Computed values

Ba$_{8}$PdPtP$_{2}$ (#12) by r2SCAN+SOC -> average DOS within approximately ±0.4 eV of the Fermi level 0.667 states/eV per atom, Ba$_{4}$PtP–Ba$_{4}$PdP mixing energy (P2/m endmembers as reference) -0.665 meV per atom
V2Se (P4/nmm) by DFT (LDA) -> mean atomic volume 15 Å³/atom
ordered Cd$_{0.5}$Zn$_{0.5}$Te (#115) by DFT-HSE06 -> calculated smallest valence-to-conduction band gap at the same k-point 1.728 eV
C54 TiSi$_{2}$ (#70), -1.2% uniaxial strain along [001] by DFT (LDA) -> average DOS within approximately ±0.2 eV of the Fermi level 0.369 states/eV per atom
ScMnPt2 (I4/mmm), on the lattice of TiMnPt2 by DFT-r2SCAN -> minimum optical phonon frequency ω$_{min}$ at the Γ point (imaginary modes negative) 110.6 1/cm
CaCd$_{2}$ZnSe$_{4}$ (#160), at 1 GPa by DSH+SOC -> calculated smallest valence-to-conduction band gap at the same k-point 2.243 eV
TiNiAl$_{2}$ (#123) by DFT-PBEsol -> mean atomic volume 14 Å³/atom
Cu3Ni2 (C2/m) by DFT-HSE06 -> E$_{form}$ 0.2 eV/atom
GaAl$_{3}$BAs$_{5}$ (#160), +1.5% biaxial strain in the (0001) plane by DD-r2SCANH+SOC -> calculated bandgap 0.8 eV
AgZnBi (C2/m) by AM05 -> average DOS within approximately ±0.2 eV of the Fermi level 0.267 states/eV per atom
IrSbS (Pca21) by DFT-r2SCAN -> E$_{form}$ -0.6 eV/atom
GdIr3Pt2 (Cmmm) by DFT-HSE06 -> net magnetic moment μ 1.1 μB/atom
SrPdF6 (Fm-3m) by DFT-PBEsol -> bulk modulus K 52 GPa
Na$_{2}$Bi$_{2}$O$_{2}$SSe (#99) by rVV10 -> average electron effective mass 0.25 mₑ
ScCuIn (#194) by SevenNet-l3i5 (machine-learned potential) -> VRH shear modulus G 26.28 GPa, E$_{Hill}$ 71.23 GPa, Poisson's ratio from the Hill-averaged bulk and shear moduli 0.355, polycrystalline longitudinal elastic wave velocity v$_{l}$ 4.220 km s⁻¹, polycrystalline transverse sound velocity 1.999 km s⁻¹, Debye temperature Θ$_{D}$ from the average sound velocity 251.8 K
sylvanite (AuAgTe$_{4}$) by PET-OMAD-S (machine-learned potential) -> mean atomic volume 26 Å³/atom [experiment: volume 27.81 Å³/atom (diffraction)]
RaSrSeTe (#160) by PET-MAD-S 1.6 (machine-learned potential) -> minimum optical phonon frequency ω$_{min}$ at the Γ point (imaginary modes negative) 58.37 1/cm
SrAg$_{2}$PbCl$_{6}$ (#148) by DFT-r2SCAN -> E$_{form}$ -1.5 eV/atom
ScNb$_{2}$Si$_{2}$ (#127) by HSE12s -> calculated bandgap 0.0 eV
ordered SnS$_{0.5}$Se$_{1.5}$ (#164), on the lattice of Pt2SSe3 by DFT-HSE06 -> calculated bandgap 0.4 eV
Pt$_{5}$AlSn (#123) by DFT-PBEsol -> elastic stiffness coefficient c$_{33}$ 278.8 GPa, elastic stiffness coefficient c$_{44}$ 93.95 GPa, Poisson's ratio from the Hill-averaged bulk and shear moduli 0.329, polycrystalline longitudinal elastic wave velocity v$_{l}$ 4.374 km s⁻¹, polycrystalline transverse sound velocity 2.209 km s⁻¹, Debye temperature Θ$_{D}$ from the average sound velocity 289.6 K
Ag$_{5}$Pd (#155), on the lattice of Ag5In by DFT-r2SCAN -> calculated bandgap 0.0 eV
TiSb$_{2}$ (#129) by DFT (LDA) -> average DOS within approximately ±0.2 eV of the Fermi level 0.534 states/eV per atom
Nb$_{2}$RuCo (#123) by DFT-PBEsol -> elastic stiffness coefficient c$_{13}$ 212.0 GPa, elastic stiffness coefficient c$_{33}$ 334.4 GPa, elastic stiffness coefficient c$_{44}$ 67.45 GPa, Poisson's ratio from the Hill-averaged bulk and shear moduli 0.398, polycrystalline longitudinal elastic wave velocity v$_{l}$ 5.588 km s⁻¹, polycrystalline transverse sound velocity 2.304 km s⁻¹
BeInAlSe$_{4}$ (#82) by RS-DDH -> calculated bandgap 2.7 eV
ZrTiSnS$_{6}$ (#156) by HSE06+D3(BJ) -> calculated smallest valence-to-conduction band gap at the same k-point 1.227 eV
BaLuB$_{2}$O$_{6}$ (#148) by DFT-r2SCAN -> bulk modulus K 79 GPa
FeSb2 (I4/mcm) by DFT (LDA) -> mean atomic volume 19 Å³/atom [experiment: FeSb2 (Pnnm): volume 20.32 Å³/atom (diffraction)]
MgCuAgSiSe$_{4}$ (#82) by DFT-r2SCAN -> average electron effective mass 0.16 mₑ
MgIn$_{2}$SnAs$_{4}$ (#121) by SCAN+rVV10 -> average electron effective mass 0.04 mₑ
γ-InSe by DD-r2SCANH -> calculated smallest valence-to-conduction band gap at the same k-point 1.427 eV [experiment: smallest direct gap 1.35 eV (rhombohedral)]
L12 TiNi3 (Pm-3m) by DFT-r2SCAN -> E$_{form}$ -0.5 eV/atom [experiment: TiNi3 (P63/mmc): formation enthalpy -140.16 kJ/mol (298 K)]